Formula; Space group; System; experimental value; Theory; Average volume per atom [A^3/atom]
8H-zinc sulphide; P6_3mc, hexagonal; (10-10) in-plane biaxial strain of -0.5%; unstrained ZnS (8-layer polytype, P63mc): volume = 19.71 Å³/atom (diffraction); PET-MAD-S 1.6 (machine-learned potential); 19.5
trigonal SnSi2Ge3; P3m1, trigonal; -; -; PET-MAD-S 1.6 (machine-learned potential); 23.7
orthorhombic magnesium sulfate (MgSO4); Cmcm, orthorhombic; (001) in-plane biaxial strain of -1.5%; unstrained MgSO4 (Cmcm): volume = 11.03 Å³/atom (300 K, diffraction); DFT-PBEsol; 10.8
cubic PbNbO3; Pm-3m, cubic; (001) in-plane biaxial strain of -2.4%; -; DFT-PBEsol; 12.8
VWO5; Amm2; -; -; CHGNet 0.3.0 (machine-learned potential); 13.3
orthorhombic CoCu3Al3; Imm2, orthorhombic; (100) in-plane biaxial strain of +1.5%; -; MACE-MPA-0 (machine-learned potential); 13.0
Mo3AlC2 MAX phase; -; (0001) in-plane biaxial strain of +2.4%; -; PET-OMAD-S (machine-learned potential); 12.4
tetragonal ThIr2Si2; P4/nmm, tetragonal; -; -; DFT-r2SCAN; 17.3